Calculated properties

compound, symmetry, system, method, remark, result, measured
Rb4Ge(P2Se6)2, Pca2_1, based on the r²SCAN-rVV10 crystal structure, r²SCAN0, -, calculated minimum direct energy gap 3.10 eV, -
ZnAl2O4 spinel, Fd-3m, -, BLYP, -, clamped-ion dielectric permittivity ε(∞) 3.42, -
geikielite (MgTiO3), R-3, -, HSE06+D3, the highest of several in any direction, Γ-point LO phonon wavenumber 849 cm^-1, -
Tl3TaS4, I-43m, -, B3LYP, -, calculated E_g 3.62 eV, band gap 2.7 eV (optical absorption edge)
CsCl-type YRh, -, -, DFT (PBE), -, V/N 20.2 A^3/atom, volume 19.77 Å³/atom (diffraction)
Co3O4, Fd-3m, -, optB88-vdW, -, formation energy per atom -1.28 eV/atom, "formation enthalpy -892 kJ/mol (298 K, thermochemical tables)"
NaOsO3, Pnma, -, DFT (r2SCAN), -, second-order elastic constant C66 80.1 GPa, -
Cs3Nb2AsSe11, Cc, -, PBE0, -, formation energy per atom -0.88 eV/atom, -